{"formula": "hafnium chloronitride (HfNCl)", "sg": "#59", "xc": "PBE0@PBE", "calculated band gap [eV]": 4.01, "experiment": "HfNCl (β, R-3m): band gap 3.5 eV (indirect, approximate)"}
{"formula": "Zn5S4Se", "sg": "R3m", "case": "(11-20) surface, 3.8 Å film", "xc": "PBEsol", "calculated band gap [eV]": 2.89}
{"formula": "Ge", "sg": "Ia-3", "case": "(110) surface, 4.9 Å film, hydrogen-capped", "xc": "LDA", "calculated band gap [eV]": 1.43}
{"formula": "PtCo2NiAl4", "sg": "P4/mmm", "xc": "LDA", "calculated band gap [eV]": 0.00}
{"formula": "TiSi2-type titanium digermanide", "case": "(100) surface plane, film 6.2 angstroms in thickness", "xc": "WC", "calculated band gap [eV]": 0.00, "experiment": "bulk TiGe2 (Fddd): band gap 0 eV (metallic, no gap)"}
{"formula": "Al3Sb2P", "sg": "#36", "xc": "HSE06", "calculated band gap [eV]": 1.94}
{"formula": "rocksalt zinc monoxide", "case": "(110) surface plane, film 9.2 angstroms in thickness", "xc": "PBE", "calculated band gap [eV]": 0.00, "experiment": "bulk ZnO (hexagonal): band gap 3.2 eV (300 K, direct)"}
{"formula": "Cu3TaSe2S2", "sg": "#35", "xc": "HSEsol", "calculated band gap [eV]": 2.57}
{"formula": "Cd12Se9Te2S", "sg": "Cm", "xc": "LDA", "calculated band gap [eV]": 0.22}
{"formula": "SiSn", "sg": "#51", "case": "(001) surface plane, film thickness: 12.1 Å, termination: H", "xc": "PBEsol", "calculated band gap [eV]": 0.26}
{"formula": "indium monoarsenide (InAs)", "case": "slab model of the (10-10) surface, ca. 8 Å thick, outermost arsenic exchanged for phosphorus", "xc": "HSE06@PBE", "calculated band gap [eV]": 1.48}
{"formula": "CeAl3", "case": "(111) film, about 10 Å thick, with Mg for the outermost Ce", "xc": "PBEsol", "calculated band gap [eV]": 0.00}
{"formula": "Zn2SSe", "sg": "#156", "case": "(11-20) surface plane, film 5.8 angstroms in thickness", "xc": "HSE06@PBE", "calculated band gap [eV]": 3.61}
{"formula": "gamma-CsPbI3", "sg": "Pnma", "xc": "PBE0", "calculated band gap [eV]": 3.96}
{"formula": "TaN", "case": "(11-20) film, about 7 Å thick", "xc": "LDA", "calculated band gap [eV]": 0.00}
{"formula": "SrZnNF", "sg": "P4/nmm", "case": "(100) surface, 5.5 Å film", "xc": "r2SCAN", "calculated band gap [eV]": 0.99}
{"formula": "TiV3O8", "sg": "#10", "xc": "PBEsol", "calculated band gap [eV]": 0.00}
{"formula": "SnSi2O6", "sg": "#21", "xc": "PBE0@PBE", "calculated band gap [eV]": 5.98}
{"formula": "Sn2Ge2SSe3", "sg": "#6", "case": "2D sheet, 2-layer-thick film", "xc": "PW91", "remark": "doubtful: the gap is so narrow that the bands may be crossed or inverted", "calculated band gap [eV]": 0.12}
{"formula": "ZrTiPt2Si2", "sg": "#31", "case": "(100) surface plane, film 7.7 angstroms in thickness", "xc": "r2SCAN", "calculated band gap [eV]": 0.00}
{"formula": "B19 WIr", "case": "(100) surface plane, film 4.4 angstroms in thickness", "xc": "PBEsol", "calculated band gap [eV]": 0.00}
{"formula": "KYS2", "sg": "#166", "xc": "PBEsol", "calculated band gap [eV]": 2.25, "experiment": "KYS2 (R-3m): band gap 4.01 eV (doped, band edge in photoluminescence excitation)"}
{"formula": "BeSnP2", "sg": "I-42d", "case": "(110) surface, 5.7 Å film", "xc": "HSE06@PBE", "calculated band gap [eV]": 0.60}
{"formula": "CdSe", "case": "(10-10) film, about 11 Å thick, with Te for the outermost Se", "xc": "LDA", "calculated band gap [eV]": 0.66}
{"formula": "CdZnO2", "case": "slab model of the (11-20) surface, thickness: approx. 8 Å, indexing: ordered cell", "xc": "PBE", "calculated band gap [eV]": 0.79}
{"formula": "In4AlP3As2", "sg": "#160", "case": "(11-20) surface plane, film 8.3 angstroms in thickness", "xc": "r2SCAN+rVV10", "calculated band gap [eV]": 1.53}
{"formula": "Ba2ZrSnP2Cl2", "case": "2D sheet", "xc": "PBEsol", "calculated band gap [eV]": 0.40}
{"formula": "AgRh", "sg": "#123", "xc": "PBEsol", "calculated band gap [eV]": 0.00}
{"formula": "caesium silver bismuth bromide (Cs2AgBiBr6)", "sg": "#225", "xc": "HSE06@PBE", "calculated band gap [eV]": 2.05, "experiment": "band gap 1.95 eV (double perovskite, single crystal, indirect)"}
{"formula": "H4MgZnO4", "sg": "C2/m", "xc": "HSE06@PBE", "calculated band gap [eV]": 4.98}
{"formula": "KMo3S3", "sg": "#176", "case": "(0001) surface plane, film 8.8 angstroms in thickness", "xc": "HSE06", "calculated band gap [eV]": 0.24}
{"formula": "quartz (silicon(IV) oxide)", "sg": "#154", "case": "(0001) surface plane, film 5.5 angstroms in thickness", "xc": "HSE06", "calculated band gap [eV]": 5.06, "experiment": "bulk SiO2 (quartz, P3121): band gap 9.0 eV (approximate)"}